DFT results

HSEsol gives Pb3SnTe4 [R-3m] a calculated E_g (direct) of 0.886 eV. HSE06+D3(BJ) gives rhombohedral WSTe [R3m, rhombohedral] (ε_biax = +1% in the (0001) plane) a calculated E_g (direct) of 1.883 eV. HSE06 predicts that Be3ZnSe4 [Amm2] has a calculated E_g (direct) of 3.344 eV. Measurements on SnC2N2S2 (P-1) find an optical gap of 3.37 eV (powder, diffuse reflectance). r2SCAN+rVV10 gives triclinic SnC2N2S2 [P-1, triclinic] a calculated E_g (direct) of 2.699 eV. r2SCAN0 gives rhombohedral ordered Mg0.4Cd0.6S0.2Se0.8 [R3m, rhombohedral] (ε_biax = +0.75% in the (0001) plane) a calculated E_g (direct) of 2.978 eV. LDA gives tetragonal YTi2TaO8 (yttrium titanium tantalum oxide) [I-4m2, tetragonal] a calculated E_g (direct) of 2.648 eV. DSH gives tetragonal ordered GaMo0.5W0.5O4F [P-4m2, tetragonal] a calculated E_g (direct) of 6.781 eV. HSE06 predicts that Au3PS4 [Pmn21] has a calculated E_g (direct) of 2.339 eV. DD-RSH-CAM predicts that monoclinic ordered Mg2In0.5Ga0.5AsN4 [Pm, monoclinic] has a calculated E_g (direct) of 3.993 eV. HSE06 predicts that trigonal PbCdSSe [P3m1, trigonal] (cell parameters taken from PbHgSSe) has a calculated E_g (direct) of 2.119 eV. evGW0@r2SCAN predicts that monoclinic HfSnSSe3 [Cm, monoclinic] has a calculated E_g (direct) of 2.022 eV. r2SCAN predicts that rocksaline MgMoN2 (uniaxial [0001] strain of +1%) has a calculated E_g (direct) of 1.814 eV. r2SCAN gives tetragonal Ag2HgSiS4 [I-42m, tetragonal] a calculated E_g (direct) of 0.979 eV. BEEF-vdW gives cubic TaIrSi (tantalum iridium silicide) [F-43m, cubic] (-4.5% strain along the [111] axis, no transverse cell relaxation) a calculated E_g (direct) of 1.261 eV. LDA predicts that rhombohedral As2S2Se [R-3m, rhombohedral] (cell parameters taken from Sb2S2Se) has a calculated E_g (direct) of 0.438 eV. HSE06 gives rhombohedral Cs3K2AuSb2 (cesium potassium gold antimonide) [R-3m, rhombohedral] (ε_biax = +1.2% in the (0001) plane) a calculated E_g (direct) of 1.920 eV.